Calculated properties

Compound	Symmetry	System	lab value	Method	Remark	Result
Ti2CoCu	P4/mmm, no. 123	+2% (100) biaxial strain, out-of-plane dimension fixed	-	PBE	-	density of states within about 0.2 eV of the Fermi level 1.216 states/eV per atom; spin polarisation near the Fermi level 10.18 %; largest spin moment on one atom 0.863 μB; energy relative to the unstrained cell 9.882 meV/atom; mean in-plane stress, positive in tension 5.642 GPa
ordered Ga0.25Al0.75	C2/m, no. 12	-1.5% biaxial strain parallel to (001)	-	PET-OMAD-S (machine-learned potential)	-	energy relative to the unstrained cell 2.220 meV/atom; mean in-plane stress, positive in tension -1.506 GPa
AuCuI2	R3m, no. 160	1.5 GPa	-	WC	doubtful: the gap is so narrow that the bands may be crossed or inverted	computed band gap 0.0 eV
AlInMnNi	P4/mmm, no. 123	+1% biaxial strain parallel to (001)	-	LDA	-	magnetic moment 0.5 μB/atom
manganese selenate	Cmcm, no. 63	AFM stacking of FM (001) layers	MnSeO4 (Pnma): volume = 13.39 Å³/atom (diffraction)	SCAN	-	volume 13 Å³/atom
Na2GeS3	Cmc21, no. 36	lattice fixed to that of Ag2GeS3	-	rSCAN	doubtful	hole mass (harmonic mean over directions) 1.829 m_e
Ti2CN	R-3m, no. 166	+2.4% [1-100] uniaxial strain	-	GFN1-xTB (tight binding)	-	volume 10 Å³/atom
CoPtNi2	C2/m, no. 12	-	-	EAM (force field)	-	volume 12 Å³/atom
ordered Hf0.5Ti0.5S2	-	two-dimensional crystal, lattice fixed to that of HfTiSe4	-	HSE06	-	computed band gap 1.7 eV
Ge5Si9	R3m, no. 160	-	-	PBEsol	doubtful: the gap is so narrow that the bands may be inverted	electron effective mass 0.27 m_e
1T-TiSe2	P-3m1	-	-	LDA	-	lowest optical phonon at the zone centre (negative if imaginary) 144.1 cm⁻¹
Al4PAsSb2	I-4, no. 82	-	-	MACE-MPA-0 (machine-learned potential)	-	elastic constant C44 43.51 GPa; Poisson's ratio (Hill average) 0.290; Vickers hardness (empirical estimate) 4.876 GPa; longitudinal speed of sound in a polycrystal 5.404 km/s; transverse speed of sound in a polycrystal 2.939 km/s; elastic Debye temperature 332.1 K
NbHf3O8	P2/m, no. 10	-	-	PBEsol	doubtful	density of states within about 0.4 eV of the Fermi level 0.271 states/eV per atom
PbMgCdSn2S5	Amm2, no. 38	-	-	PBE	-	formation energy -0.6 eV/atom
Na5F3Cl2	R-3m, no. 166	3 GPa	-	PET-MAD-S 1.6 (machine-learned potential)	-	volume 15 Å³/atom
KLaFeTaO6	P4mm, no. 99	-	-	MACE-MPA-0 (machine-learned potential)	not the ground state	bulk modulus 151 GPa